Simulation summary

Crystal, Symmetry, Case, measured, Theory, Remark, Result
Al3GaO6, R-3, "neutral aluminum vacancy (site 1 of 2), 40-atom simulation cell", "Al3GaO6 (alloy, R-3c): band gap = 7.88 eV (film, XPS energy-loss onset)", PBE+D3, -, calculated maximum gap around the Fermi energy 4.341 eV; calculated HOMO-LUMO energy gap ΔE_HL 0.000 eV
LaAlTa2O8, Cm, -, -, DFT-r2SCAN, -, formation enthalpy -3.17 eV per atom
hexagonal diamond elemental silicon, -, -, Si (Fd-3m): volume = 20.02 Å³/atom (diffraction), PET-OMAD-S (machine-learned potential), -, volume 20.0 A^3/atom
ZrWTe8, P422, -, -, DFT-PBE, -, volume 31.4 A^3/atom
WMoS2Te2, Cm, -, -, DFT (LDA), -, calculated minimum direct band gap 1.090 eV
Fe3CoPtNi, P3m1, "(11-20) slab, 7.9 Å slab", -, DFT (LDA), -, WF 5.29 eV
ScBiSb2Te6, Cm, "nanosheet, layer count 3", -, DFT-HSE06, -, calculated E_g 0.28 eV
scheelite-type barium tungsten oxide, -, -, bulk modulus = 57 GPa, DFT-PBEsol, -, incompressibility 63 GPa
SnSi2, C2/m, "(100) slab, d_slab = 12.3 Å, hydrogen termination", -, DFT-PBE, -, calculated E_g 0.59 eV
BiYO2Te, I4mm, "neutral interstitial yttrium, supercell size: 25 atoms, reference: pure elements", -, DFT-PBE, doubtful: it includes the strain energy of another functional's geometry, defect formation enthalpy ΔH_f 1.59 eV
molybdenum monoarsenide, -, "(001)-oriented film, t ≈ 10 Å, outermost Mo atoms replaced with Fe", -, DFT-PBE, -, magnetic moment per atom 0.40 μB/atom
ZrSiC2, R3m, "neutral O interstitial, 28-atom cell, from the pure elements", -, DFT (LDA), doubtful: it includes the strain energy of another functional's geometry, defect formation enthalpy ΔH_f -3.17 eV
mercuric telluride, F-43m, -, "a = 6.462 Å, density = 8.12 g/cm³ (zincblende, 300 K)", DFT-PBE, -, a-axis lattice constant 6.644 Å; ρ_calc 7.432 g/cm^3; mean nearest-neighbour distance 2.877 Å; separation of the closest pair of atoms 2.877 Å
InGa4PSb4, Cm, -, -, SevenNet-0 (machine-learned potential), -, incompressibility 43 GPa
α-ditantalum carbide, P-3m1, "tungsten replacing tantalum, 1 of 18 replaced", -, DFT-PBEsol, -, substitutional energy 0.75 eV
HfZrGe2O8, I-4, -, -, PBE0@PBE, -, calculated maximum gap around the Fermi energy 6.648 eV; calculated HOMO-LUMO energy gap ΔE_HL 6.648 eV
WC-type NbN, P-6m2, "(11-20) surface, 7.4 Å film", -, PW91, -, DOS within ~0.2 eV of E_F 0.569 states/eV per atom
Na3Li3Cl4I2, P2/m, "(110) slab, 3.5 Å slab", -, PET-MAD-S 1.6+D3(BJ) (machine-learned potential), -, surface energy per unit area 0.43 J/m^2
W3MoS4TeSe3, Pm, -, -, MACE-MPA-0+D3(BJ) (machine-learned potential), -, volume 19.7 A^3/atom
WMo3S8, Pmm2, "neutral tungsten-on-molybdenum antisite defect (site 3 of 3), supercell size: 24 atoms, reference: pure elements", -, MACE-MPA-0+D3(BJ) (machine-learned potential), -, defect formation enthalpy ΔH_f 0.11 eV
B3 aluminium antimonide, -, -, "formation enthalpy = -50.4 kJ/mol (zincblende, 298.15 K)", PET-MAD-S 1.6+D3(BJ) (machine-learned potential), -, formation enthalpy -0.22 eV per atom
Pt2SSe3, P3m1, -, -, r2SCAN+rVV10, -, DOS within ~0.4 eV of E_F 0.189 states/eV per atom
AlInO3, P63/mmc, -, -, DFT-PBEsol, -, a-axis lattice constant 3.254 Å; cell parameter along the c axis 11.90 Å
MoSiC2, P63mc, "(11-20) slab, 7.8 Å slab", -, optB88-vdW, -, DOS within ~0.2 eV of E_F 0.340 states/eV per atom